We ran r²SCAN with the gap of HSE06, with independent particles on tetragonal LiBa2GaP2H2 in P-4m2 and found that its imaginary part of the film's refractive index at 248 nm is 1.95 and its film refractive index at 248 nm is 2.46.
We ran r²SCAN+rVV10 on rhombohedral LiZr2Rh2CuPbSn in R3m and found that its formation enthalpy is -0.59 eV per atom.
We ran r²SCAN on monoclinic TiGeSi in C2/c and found that its theoretical band gap is 0.00 eV.
We ran HSE on monoclinic YAlSe2Cl2 in P2/c and found that its theoretical band gap is 4.19 eV.
We ran r²SCAN on cubic Co25Ni4 in I-43m and found that its bulk modulus B is 213 GPa.
As measured, ScSe (Fm-3m) has a volume of 20.09 Å³/atom (diffraction). When hexagonal ScSe in P6_3/mmc is calculated with r²SCAN, the atomic volume is 20.6 A^3/atom.
We ran Meep, on r²SCAN with the gap of HSE06 on orthorhombic LiAlWMo2O8 in Cmc2_1 and found that its metalens zone efficiency at 633 nm is 69 %.
We ran r²SCAN+rVV10 on AgCu2TaSe4 in P-42m and found that its magnetization M is 0.00 μ_B/atom.
We ran r²SCAN on Sc4GaO in Cmcm and found that its 300 K resistivity of 8-nm-wide square nanowires from r2SCAN, corrected for spin-orbit interaction where applicable is 103.6 μΩ cm, its r2SCAN Drude scattering time τ of electrons at 300 K, including any SOC correction is 8.9 fs, its Ziman resistivity ρ_e-ph at T = 77 K is 16.55 μΩ cm, its r2SCAN plasma energy including any spin-orbit correction is 2.36 eV, its r2SCAN phonon-limited temperature coefficient of resistivity α at 300 K with any correction for spin-orbit coupling is 0.368 % per K and its resistivity along the most resistive direction divided by that along the least resistive (r²SCAN, any spin-orbit correction included) is 1.85.
We ran r²SCAN on tetragonal Li5Sr2Mg2O2F9 in P4mm and found that its formation enthalpy is -3.43 eV per atom.
We ran PBEsol, from the optical spectrum on orthorhombic Pr2CuSn4 in Pnma (wavelength: 633, thickness: 10) and found that its Drude plasma energy ħω_p is 3.38 eV.
We ran r²SCAN with independent particles and r²SCANh's gap, at 532 nm on rhombohedral ZnTiMoO6 in R3 (gap: own, wavelength: 532, thickness: 500) and found that its refractive index at 532 nm (for photon energies below the direct gap) is 2.39 and its Δn at 532 nm (for hν < direct E_g) is 0.324.
We ran perturbation theory (r²SCAN) on Ga2MoO6 in P42/mnm and found that its electronic dielectric constant supplied to AMSET is 6.0.
We ran r²SCAN on Sr4Dy2NiAl2O11 in C2/m (no spin) (remark: 4f levels left out) and found that its theoretical smallest valence-to-conduction band separation at the same k-point is 2.08 eV.
We ran r²SCAN+U on rhombohedral La2NpO4S in R-3m and found that its maximum zone-center phonon frequency without the nonanalytic correction is 541 cm⁻¹, its fraction of the total IR intensity in the strongest line is 44 %, its band strength A of the most intense infrared absorption is 3133 km/mol per formula unit, its total IR intensity per unit volume is 51.07 km/mol per Å³ and its frequency ω of the phonon with the highest infrared intensity is 267 cm⁻¹.
When monoclinic NaLaPt2O6 in P2_1/m (wavelength: 288) is calculated with HSE06 with independent particles, at long wavelengths, the HSE06 independent-particle refractive index in the long-wavelength limit is 2.37 and the zero-frequency IPA birefringence from the HSE06 band structure is 0.171.